How well do first-principles methods describe HoTl (Pm-3m)?

Volume. Calculations give 27.09 Å³/atom with DFT-PBE and 26.36 Å³/atom with DFT-r2SCAN. In the lab it is 25.74 Å³/atom (diffraction).